First-principles data

## Ag5Al (P4/mmm)
HISS results
atomic volume: 17.2 Å³/atom

## CuPdRuNb (No. 47)
optB88-vdW results
atomic volume: 14.7 Å³/atom

## ordered In0.5Al0.5N (No. 160)
PET-MAD-S 1.6 (machine-learned potential) results
atomic volume: 12.9 Å³/atom

## SrCaSb (No. 139)
MS-PBEl results
atomic volume: 36.1 Å³/atom

## AgNiMg2 (No. 225)
BLYP results
atomic volume: 16.8 Å³/atom

## BeTlAlSe4 (I-4)
PET-OMAD-S (machine-learned potential) results
atomic volume: 24.2 Å³/atom

## AuCu4 (I4/m)
HISS results
atomic volume: 13.2 Å³/atom

## BC8 Si, +1% (111) biaxial strain
HSEsol results
atomic volume: 18.1 Å³/atom
experiment: unstrained Si (Ia-3): volume 18.26 Å³/atom (diffraction)